Task: estimate the GGA-PBEsol result for a (001) film of Pt (about 10 Å thick).
Answer: work function Φ 5.83 eV

Q: What does LDA give for a (100) thin film of ordered W0.5Mo0.5Si2 (t_film ≈ 8 Å, surface ∥ parent {001}_tet)?
A: The work function Φ is 4.62 eV.

Q: What does GGA-PBEsol give for the (100) surface of Ni2InBi (Pmn21) (8.1 Å film)?
A: The work function Φ is 4.33 eV.

Experimentally, ZrN (Fm-3m) has a work function of 3.9 eV.
Q: What does GGA-PBEsol give for the (10-10) surface of ZrN (P63/mmc) (8.2 Å film)?
A: The work function Φ is 3.42 eV.

Task: estimate the GGA-PBEsol result for the (010) surface plane of ordered PdGe0.5Si0.5 (P2_1/m) (5.2 Å thin film).
Answer: work function Φ 4.60 eV

Q: What does GGA-PBE give for the (11-20) surface plane of ordered Hf0.5Zr0.5Se2 (R-3m) (10.0 Å thin film)?
A: The work function Φ is 4.77 eV.

Q: What does r²SCAN give for the (111) surface of L12 Pd3Fe (Pm-3m) (8.8 Å film)?
A: The work function Φ is 4.94 eV.

Q: What does GGA-PBEsol give for the (10-10) surface plane of Au5CuSn6 intermetallic (P-3m1) (7.5 Å thin film)?
A: The work function Φ is 4.29 eV.

Q: What does GGA-PBE give for the (11-20) surface plane of niobium molybdenum nitride (NbMoN2) (P3m1) (4.4 Å thin film)?
A: The work function Φ is 3.78 eV.

Q: What does GGA-PBEsol give for the (10-10) surface plane of rubidium iron chloride (RbFeCl3) (P6_3/mmc) (12.2 Å thin film)?
A: The work function Φ is 3.85 eV.

Task: estimate the GGA-PBE result for the (0001) surface plane of LiIn2 intermetallic (P-3m1) (7.2 Å thin film) (remark: doubtful: the k-mesh, or the interpolation on it, may be too coarse).
Answer: work function Φ 4.13 eV

Task: estimate the r²SCAN result for an isolated sheet of 1T-Nb2CS2 (number of layers: 3).
Answer: work function Φ 5.71 eV

Task: estimate the r2SCAN+rVV10 result for a sheet of Fe2PCl (P4mm) (1 layer) (remark: doubtful).
Answer: work function Φ 3.57 eV

Task: estimate the AM05 result for a (11-20) film of NiAs (about 7 Å thick, with Co for the outermost Ni).
Answer: work function Φ 4.86 eV

Q: What does GGA-PBE give for the (010) surface plane of tungsten titanium oxide (WTiO4) (Cmmm) (10.4 Å thin film)?
A: The work function Φ is 4.64 eV.

Task: estimate the GGA-PBEsol result for the (110) surface plane of manganese iron silicide (MnFe2Si) (Fm-3m) (7.7 Å thin film) (remark: doubtful).
Answer: work function Φ 4.93 eV

Q: What does LDA give for an isolated sheet of ordered Zr0.5Ti0.5AsBr (P2/m) (number of layers: 2)?
A: The work function Φ is 5.12 eV.

Q: What does GGA-PBEsol give for a (0001) thin film of Ni2In3 intermetallic (~11 Å thick, outermost In replaced by Si)?
A: The work function Φ is 5.02 eV.

When NbSe2 (P63/mmc) is measured, the work function is 5.9 eV.
Task: estimate the PBE+D3(BJ) result for a sheet of NbSe2 (P63/mmc) (2 layers).
Answer: work function Φ 5.55 eV

Q: What does LDA give for the (010) surface of TiTaAl4 (Amm2) (5.8 Å film)?
A: The work function Φ is 4.52 eV.

Q: What does optB88-vdW give for the (001) surface plane of MoPt2 intermetallic (Immm) (12.4 Å thin film)?
A: The work function Φ is 5.71 eV.

Task: estimate the LDA result for the (10-10) surface of Mo3TlTe3 (P63/m) (8.4 Å film).
Answer: work function Φ 3.80 eV

Q: What does r²SCAN give for the (100) surface plane of YPtGa3 intermetallic (I-4m2) (8.1 Å thin film)?
A: The work function Φ is 4.19 eV.

Measurements on TiN (Fm-3m) find a work function of 3.74 eV (approximate value).
Q: What does GGA-PBE give for the (001) surface of rock-salt TiN (Fm-3m) (4.2 Å film)?
A: The work function Φ is 2.60 eV.